r²SCAN run on ordered Mg0.5Zn0.5O (space group P3m1) finished: high-frequency relative permittivity = 3.44, lowest optical phonon frequency at Γ = 135 cm⁻¹, highest Γ-point phonon frequency including LO–TO splitting = 666 cm⁻¹, average frequency ω_avg of the polar lattice vibrations = 425 cm⁻¹
r2SCANh run on Be3 O4 Sr1 (space group P-62c) finished: high-frequency relative permittivity = 2.90, lowest optical phonon frequency at Γ = 99 cm⁻¹, highest Γ-point phonon frequency including LO–TO splitting = 1122 cm⁻¹
r2SCAN+U run on Na5Ca3Sb2O10 (space group P1) finished: high-frequency relative permittivity = 3.46, lowest optical phonon frequency at Γ = 88 cm⁻¹, highest Γ-point phonon frequency including LO–TO splitting = 626 cm⁻¹, lowest IR-active phonon frequency = 88 cm⁻¹, static birefringence = 1.019
PBEsol+U, on the structure from r2SCAN run on Cr1 In1 Mg1 S4 (space group Imma) finished: high-frequency relative permittivity = 7.22
HSE06, on the structure from r2SCAN+U run on O3 Rb2 V1 (space group Cmce) finished: high-frequency relative permittivity = 2.90
r2SCANh run on Ge2 O7 Sr3 (space group P2_1/c) finished: high-frequency relative permittivity = 2.84, lowest optical phonon frequency at Γ = 56 cm⁻¹, highest Γ-point phonon frequency including LO–TO splitting = 843 cm⁻¹
HSE06, on the structure from r2SCAN run on La1 Mn1 Nb1 O6 Sr1 (space group P2_1) finished: high-frequency relative permittivity = 4.44
r2SCANh run on chalcopyrite AgGaS2 (space group I-42d) finished: high-frequency relative permittivity = 5.80, lowest optical phonon frequency at Γ = 37 cm⁻¹, highest Γ-point phonon frequency including LO–TO splitting = 397 cm⁻¹; vs measured: electronic permittivity = 5.7 (optical reflectivity)
r2SCANh run on Ca1 La1 Mg1 O6 Ta1 (space group P2_1) finished: high-frequency relative permittivity = 3.95, lowest optical phonon frequency at Γ = 87 cm⁻¹, highest Γ-point phonon frequency including LO–TO splitting = 807 cm⁻¹
PBE0 run on sodium tetrafluoroaurate (space group I4/mcm) finished: high-frequency relative permittivity = 2.29, lowest optical phonon frequency at Γ = 51 cm⁻¹, highest Γ-point phonon frequency including LO–TO splitting = 639 cm⁻¹
r²SCAN run on Ge1 Mg2 P4 Sn1 (space group I-4) finished: high-frequency relative permittivity = 8.27, lowest optical phonon frequency at Γ = 101 cm⁻¹, highest Γ-point phonon frequency including LO–TO splitting = 404 cm⁻¹, largest eigenvalue of the static dielectric tensor = 11.1
HSE06 run on Ca3 I8 Na2 (space group R-3m) finished: high-frequency relative permittivity = 3.10, lowest optical phonon frequency at Γ = 31 cm⁻¹, highest Γ-point phonon frequency including LO–TO splitting = 218 cm⁻¹